wakefieldite (YVO4): calculated and measured properties

Band gap
- lab: 4.0 eV (optical gap, absorption edge, approximate)
- calculated, DFT-LDA: 2.86 eV
- calculated, GGA-PBE: 2.90 eV
- calculated, evGW@r2SCAN: 6.18 eV
- calculated, TPSS: 3.04 eV
- calculated, r²SCAN: 3.33 eV
- calculated, GGA-PBEsol: 2.88 eV
- calculated, G0W0 from r2SCAN, by G0W0, as the ionisation rates use it: 5.21 eV
- calculated, G0W0 from r2SCAN: 5.20 eV
- calculated, TM: 2.98 eV
- calculated, mBJ: 3.83 eV
- calculated, r2SCAN+D3(BJ): 3.35 eV
- calculated, LDA+U: 3.09 eV
- calculated, DSH: 5.86 eV
- calculated, PBE+D3: 2.92 eV

Pressure slope of the gap
- lab: 18.7 meV/GPa (by optical absorption, on a single crystal)
- calculated, r²SCAN: 7.1 meV/GPa

Lattice thermal conductivity at 300 K
- lab: 9.5 W/(m K) (thermal conductivity, single crystal, along c, undoped, approximate literature average)
- lab: 7 W/(m K) (thermal conductivity, single crystal, along a, undoped, approximate literature average)
- lab: 8.9 W/(m K) (thermal conductivity, in the basal plane, 295 K, quasi-one-dimensional flash method)
- lab: 12.1 W/(m K) (thermal conductivity, along c, 295 K, quasi-one-dimensional flash method)
- calculated, Boltzmann equation in r2SCAN+U: 9.32 W/(m K)
- calculated, GGA-PBEsol: 8.578 W/(m K)
- calculated, PET-OMAD-S (machine-learned potential): 8.163 W/(m K)
- calculated, PET-OMat-S (machine-learned potential): 7.013 W/(m K)
- calculated, Boltzmann equation in the hybrid HSE06, by the Boltzmann equation in HSE06: 8.93 W/(m K)
- calculated, PET-MAD-S 1.6+D3(BJ) (machine-learned potential): 9.102 W/(m K)
- calculated, PET-MAD-S 1.6 (machine-learned potential): 9.105 W/(m K)
- calculated, PET-OMAD-S+D3(BJ) (machine-learned potential): 8.137 W/(m K)
- calculated, Boltzmann equation in r2SCAN: 9.2 W/(m K)
- calculated, Boltzmann equation in PET-MAD, on a structure that the potential relaxed and DFT didn't, by the Boltzmann equation in a learned potential: 9.2 W/(m K)
- calculated, Boltzmann equation in the hybrid HSE06: 8.91 W/(m K)
- calculated, Boltzmann equation in r2SCAN+rVV10: 9.14 W/(m K)
- calculated, r²SCAN: 9.33 W/(m K)

Density
- lab: 4.22 g/cm³ (298 K)
- lab: 4.25 g/cm³ (zircon type, synthetic)
- calculated, PBE0: 4.26 g/cm³
- calculated, HSE: 4.26 g/cm³
- calculated, r2SCAN+U: 4.24 g/cm³
- calculated, GGA-PBE: 4.15 g/cm³
- calculated, r2SCANh: 4.27 g/cm³
- calculated, GGA-PBEsol: 4.29 g/cm³
- calculated, r2SCAN+D3: 4.27 g/cm³
- calculated, r2SCAN+rVV10: 4.28 g/cm³
- calculated, r²SCAN: 4.24 g/cm³

Thermal expansion at 300 K
- lab: 7.3 10⁻⁶/K
- calculated, PET-OMAD-S (machine-learned potential): 4.028 10⁻⁶/K
- calculated, r2SCAN, quasi-harmonic to first order: 3.5 10⁻⁶/K
- calculated, r²SCAN: 3.814 10⁻⁶/K
- calculated, GGA-PBEsol: 3.816 10⁻⁶/K

C33
- lab: 313.7 GPa (zircon, 300 K, ultrasonic)
- calculated, PET-OMat-S+D3(BJ) (machine-learned potential): 292.2 GPa
- calculated, GGA-PBEsol: 316.1 GPa
- calculated, MACE-MPA-0 (machine-learned potential): 299.2 GPa
- calculated, HSE: 323.2 GPa
- calculated, PET-OMAD-S (machine-learned potential): 306.4 GPa
- calculated, r²SCAN: 319.1 GPa